Calculated properties

Compound	Symmetry	Case	experiment	Method	Remark	Result
LiRuO3	R3c	-	-	r2SCAN	without LO-TO splitting	highest optical phonon frequency at Γ 760 1/cm
AgAuHg intermetallic	I4mm, tetragonal	-	-	r2SCAN+rVV10	-	unscreened plasma frequency along a 8.67 eV; plasma frequency ωp along b 8.67 eV; c-axis plasma frequency 8.83 eV; maximum directional plasma frequency ωp,max 8.83 eV
radium uranium oxide (Ra2U2O7)	Cmcm, orthorhombic	-	-	r2SCAN+U	-	average volume per atom 18 A^3/atom
MnIrSn	Cmcm	-	-	r2SCAN	-	enthalpy of formation -0.3 eV per atom
orthorhombic silicon(IV) sulfide	-	-	-	r2SCAN+rVV10	-	κL along the highest-κ direction at 300 K (r2SCAN, BTE) 34.77 W/(m K)
magnesium monoxide	P63/mmc, hexagonal	temperature: 300	MgO (cubic, Fm-3m): thermal conductivity 36 W/(m K)	Boltzmann equation in PET-MAD, on a structure that the potential relaxed and DFT didn't	-	κC/(κP + κC) at 300 K (phonon BTE, ML potential) 0.30 %; Γ_4ph/Γ_total of heat-carrying modes (300 K, BTE, ML potential) 5.8 %; phonon mean free path at 50% cumulative lattice thermal conductivity at 300 K (BTE, machine-learning potential) 90.7 nm; lattice contribution to the a-axis thermal conductivity at 300 K (MLFF + BTE) 60.59 W/(m K); lattice thermal conductivity κb at 300 K from BTE calculations with an ML potential 60.59 W/(m K); κL along c at 300 K (MLIP-BTE) 133.91 W/(m K)
scandium zirconium nitride (Sc3ZrN4)	Pm-3m, cubic	spin-orbit: if heavy	-	r2SCAN	-	electrical resistivity due to phonon scattering at 300 K in the direction of highest conductivity (r²SCAN plus any spin-orbit coupling correction) 11.75 μΩ·cm; ratio of worst-direction to best-direction resistivity in r2SCAN, after any SOC correction 1.00; r2SCAN Ziman electron-phonon resistivity at 77 K, SOC-corrected where applicable 0.45 μΩ·cm; temperature coefficient of the phonon-limited resistivity at 300 K (r2SCAN, with any spin-orbit correction) 0.523 % per K; electron mean free time in the Drude model at 300 K 16.9 fs; unscreened plasma frequency ωp from the r²SCAN functional 4.96 eV
Lu2W3O12	C2/c	-	-	r2SCANh	-	average volume per atom 13 A^3/atom
AuAlGeSe4	I-4, tetragonal	temperature: 600, bands: hse06, carriers: holes, doping: 19	-	phonons at Γ and the response to a field (r2SCAN)	-	static relative permittivity supplied to AMSET 12.2; effective POP energy 15 meV
lutetium rhodium nitride (Lu6RhN4)	I4/mmm, tetragonal	(1 1 4)-oriented surface	-	r2SCAN	-	work function 2.5 eV
Mg3(SeO4)2F2	P21/c, monoclinic	-	-	HSE06	-	average volume per atom 13 A^3/atom
Te3Se3	R3, rhombohedral	(01-12)-oriented surface	-	r2SCAN+rVV10	-	surface energy 0.3 J/m^2
Cu6Cr3RhMo4O24	R-3, rhombohedral	-	-	r2SCANh	-	net spin moment 0.1 Bohr magnetons per atom
TcRu2RhB4	P-6m2	spin-orbit: if heavy	-	r2SCAN with the coupling to phonons	-	γ (r2SCAN, with SOC correction if any) 9.01 mJ/(mol K²)
CuBe3AlO5	P3m1	-	-	r2SCAN+U	-	bulk modulus B0 208 GPa
strontium lanthanum oxide (Sr2LaO3)	P-3m1, trigonal	-	-	r2SCAN	-	density 5.84 g/cm3; energy above the convex hull of competing phases 25 meV per atom; electronic DOS g(EF) 0.18 per eV per atom
beryllium palladium selenide (Be2PdSe3)	P42/mmc, tetragonal	(1 0 0)-oriented surface	-	r2SCAN	may be polar	surface energy 0.8 J/m^2
LiAlW4Si7N16	R-3m	-	-	r2SCAN	-	average volume per atom 10 A^3/atom
calcium tin telluride (CaSnTe2)	P4/nmm, tetragonal	temperature: 300, bands: hse06, carriers: holes, doping: 19	-	AMSET without the carriers' screening of phonons (r2SCAN's bands fitted to HSE06's, with spin-orbit coupling)	-	Seebeck coefficient calculated with AMSET at 300 K and a hole concentration of 10¹⁹ cm⁻³ 228 μV K⁻¹
cesium rubidium lead silicide (Cs3RbPb2Si2)	I-4c2, tetragonal	-	-	r2SCAN	-	shear modulus μ 6 GPa; Young's modulus 15 GPa
Na2Si2O5	Pbcn	-	Na2Si2O5 (P21/c): volume 13.09 Å³/atom (diffraction)	r2SCAN	-	average volume per atom 13 A^3/atom
Ba3Lu4O9	R3	-	band gap 5.64 eV (powder, diffuse reflectance)	HSE06	-	calculated smallest direct band-gap energy Eg,dir 5.00 eV
tantalum vanadium nitride (Ta3V5N10)	Cmcm, orthorhombic	-	-	r2SCAN	-	net spin moment 0.0 Bohr magnetons per atom
dibismuth tetroxide	F-43m, cubic	-	-	r2SCAN	-	density 9.28 g/cm3; energy above the convex hull of competing phases 107 meV per atom; cohesive energy per atom 3.65 eV per atom